Simulation summary

Crystal & Symmetry & Case & Method & Remark & Result & observed \\
\hline
In3Ga2P4As & Imm2 & (010) surface, 6.1 Å film & PBEsol & - & electron affinity 4.90 eV & - \\
ordered GaAs$_{0.8}$Sb$_{0.2}$ & Imm2, #44 & - & PBE+D3 & doubtful: the gap is so narrow that the bands may be crossed or inverted & computed band-gap energy 0.05 eV & - \\
B20 CoSi & P213 & (001) surface, 4.4 Å film & WC & doubtful: it includes the strain energy of another functional's geometry & specific surface energy 2.37 J/m2 & - \\
C14 YMg$_{2}$ & - & (10$\bar{1}$0) surface, 5.2 Å film & PBEsol & - & density of states N(E) averaged over approximately E$_{F}$ ± 0.2 eV 1.345 states/eV per atom & - \\
WGeSi & I4mm, #107 & - & PBE & - & total DOS at the Fermi energy 0.140 states/eV per atom; polycrystalline shear modulus in the Voigt-Reuss-Hill approximation 154.9 GPa; E$_{VRH}$ 366.7 GPa; stiffness matrix element C11 357.5 GPa; stiffness matrix element C12 122.2 GPa; stiffness matrix element C13 91.86 GPa & - \\
LaAsO$_{3}$ & P2$_{1}$/m, #11 & (001) surface, 12.1 Å film & PBEsol & doubtful: it includes the strain energy of another functional's geometry & specific surface energy 0.57 J/m2 & - \\
Zn$_{2}$Ni$_{3}$O$_{8}$ & P6$_{3}$mc, #186 & neutral zinc vacancy (VZn) (4-fold site), 26-atom cell & r2SCAN & - & average outward displacement of the defect's nearest neighbors 0.021 Å; maximum host-atom displacement Δr$_{max}$ 0.032 Å & - \\
AlGaO$_{3}$ & - & zinc-for-gallium substitution (ZnGa) in a sheet, 1 in 7 & AM05 & doubtful & WF 8.42 eV & - \\
Hg$_{6}$S$_{5}$I & P1, #1 & far pair & optB88-vdW & doubtful: it includes the strain energy of another functional's geometry & defect pairing energy (negative when pairing is favourable) 1.484 eV & - \\
ZnO & - & (110) film, about 10 Å thick, with Ni for the outermost Zn & PBE & - & net magnetization 0.33 μB/atom & - \\
NbTiSi$_{4}$ & F222, #22 & (110) surface, 4.1 Å film & PBE & doubtful & density of states N(E) averaged over approximately E$_{F}$ ± 0.2 eV 0.778 states/eV per atom & - \\
MoTaS$_{2}$Se$_{2}$ & P$\bar{6}$m2, #187 & neutral selenium vacancy (VSe), 24-atom cell & r²SCAN+rVV10 & - & density of states N(E) averaged over approximately E$_{F}$ ± 0.4 eV 0.410 states/eV per atom & - \\
4H-germanium & P6$_{3}$/mmc, #194 & (0001) surface, 6.7 Å film, hydrogen-capped & PBE & - & surface energy referenced to the bulk and molecular H$_{2}$ 0.270 J/m2 & - \\
Sn$_{2}$AuIrZr$_{2}$ & R3m, #160 & neutral tin vacancy (VSn) (10-fold site), 24-atom cell & PBEsol & - & computed largest spacing between adjacent energy levels near the Fermi level 0.460 eV; computed E$_{LUMO}$ − E$_{HOMO}$ 0.000 eV & - \\
elemental tantalum (Ta) & Im$\bar{3}$m, #229 & (110) surface, 21.1 Å film & MS2 & - & density of states N(E) averaged over approximately E$_{F}$ ± 0.2 eV 1.329 states/eV per atom & - \\
MnFe & Pm$\bar{3}$m, #221 & (110) surface, 5.9 Å film & WC & - & spin polarization near E$_{F}$ -4.07 %; maximum local spin moment 3.146 μB & - \\
ordered GaP$_{0.2}$As$_{0.8}$ & R3m, #160 & (11$\bar{2}$0) surface, 6.0 Å film & PBE & - & specific surface energy 0.62 J/m2 & - \\
ZnPS$_{3}$ & C2/m, #12 & two-dimensional structure, 2 layers & r²SCAN+D3(BJ) & - & computed band-gap energy 2.70 eV & bulk ZnPS3 (C2/m): band gap = 3.5 eV \\
ordered Hf$_{0.25}$Zr$_{0.25}$Ti$_{0.5}$O$_{2}$ & I$\bar{4}$m2, #119 & (100) surface, 10.2 Å film & PBEsol & doubtful: it includes the strain energy of another functional's geometry & specific surface energy 0.79 J/m2 & - \\
Zr$_{3}$CN$_{2}$ & P$\bar{3}$m1, #164 & scandium-for-zirconium substitution (ScZr) (next to 6 N), 1 in 12 & optB88-vdW & - & density of states N(E) averaged over approximately E$_{F}$ ± 0.4 eV 0.262 states/eV per atom & - \\
ordered GaSe$_{0.5}$S$_{0.5}$ & P3m1, #156 & two-dimensional structure, 3 layers & PBE+D3(BJ) & - & energy of cleavage 0.31 J/m2 & - \\
tetragonal silver gallium disulfide & - & - & PET-OMAD-S (machine-learned potential) & - & enthalpy of formation -0.52 eV atom⁻¹ & formation enthalpy = -0.7846 eV/atom (298 K, EMF) \\
ZnHgCd$_{4}$Se$_{3}$Te$_{3}$ & Cm, #8 & - & SevenNet-l3i5 (machine-learned potential) & - & polycrystalline shear modulus in the Voigt-Reuss-Hill approximation 12.39 GPa; E$_{VRH}$ 33.56 GPa; maximum phonon frequency at Γ (simulation cell) 180.2 cm⁻¹; ΔH$_{mix}$ relative to Cd$_{5}$ZnSe$_{3}$Te$_{3}$ (Cm) and Hg$_{5}$ZnSe$_{3}$Te$_{3}$ (Cm) 5.888 meV atom⁻¹; Poisson's ratio (Voigt–Reuss–Hill average) 0.354; longitudinal sound speed in the polycrystalline material 3.087 km/s & - \\
AlZnScO$_{4}$ & R3m, #160 & (11$\bar{2}$0) surface, 6.5 Å film & PBEsol & - & ionisation energy 5.39 eV & - \\